Simulation summary

| formula | symmetry | system | experiment | functional | remark | result |
|---|---|---|---|---|---|---|
| orthorhombic TaCeC2(101) slab | Pnma, #62 | - | - | r²SCAN | - | surface energy 1.9 J/m2 |
| monoclinic Mo3La2O12 | C2/c, #15 | - | band gap = 3.6 eV (crystalline Mo3La2O12 with isolated MoO4 tetrahedra, powder, diffuse reflectance), density = 4.77 g/cm³ (289 K) | r2SCANh | - | calculated least direct gap 4.95 eV; calculated band gap with spin-orbit coupling 4.94 eV; density 4.89 g/cm³; energy above competing phases -7 meV/atom |
| Al3SbTe2Se | Pca21 | - | - | HSE | - | calculated band gap 2.5 eV |
| Tl2Sc3Zr2N4 | P-3m1 | - | - | r²SCAN | - | formation energy -1.5 eV/atom |
| rhombohedral AgSbO3(11-23) slab | R-3c, #167 | - | - | r²SCAN | - | surface energy 1.0 J/m2 |
| rhombohedral ScBO | R-3m, #166 | - | - | r2SCAN+rVV10 | - | density 3.67 g/cm³; energy above competing phases 306 meV/atom; cohesive energy 6.64 eV/atom; states at Fermi level 0.09 per eV per atom |
| rhombohedral Cs2B4C5N3 | R-3m, #166 | - | - | r2SCAN+rVV10 | - | net magnetic moment 0.0 μB/atom |
| monoclinic Sn3Cd4PbLi8Te16 | Pm, #6 | Ag interstitial (Ag_i) | - | r2SCAN+rVV10 | with one Li atom pushed out of its site, may include the filling of a band | binding energy of one added Ag atom -0.33 eV |